DFT results

Co2Ag3Cu11 (space group P3m1) / EAM (force field) / elastic constant C$_{44}$: 24.02 GPa
Ag2PbHfO4 (space group P-3m1) / PBE / D(E) averaged from about 0.2 eV below to about 0.2 eV above E$_F$: 0.417 states/eV per atom
In$_6$Te$_2$Se$_3$S (space group Cm, #8), (010) in-plane biaxial strain of -4.5% / PBE+D3(BJ) / longest S bond length in the first coordination shell: 2.580 Å / ε$_⊥$ (normal to the (010) plane): 3.150 %
VCsSi$_2$O$_6$ (space group Pmn2$_1$, #31) / r2SCAN / maximum local spin moment: 1.840 Bohr magnetons
ordered W$_{0.5}$Mo$_{0.5}$Se$_2$, 2D slab, uniaxial strain of +2.25% in the sheet plane, transverse to the shortest primitive vector, no Poisson relaxation / SCAN / ionization potential: 5.47 eV
fluorite-type CoSi2 (space group Fm-3m) / SevenNet-l3i5 (machine-learned potential) / volume per atom: 12.9 Å^3/atom; vs measured: volume 12.87 Å³/atom (diffraction)
PbSn$_2$Si (space group P-4m2, #115) / BLYP / volume per atom: 36.7 Å^3/atom
ZnMnCd$_2$Te$_4$ (space group Cm, #8) / MACE-MPA-0 (machine-learned potential) / incompressibility: 38 GPa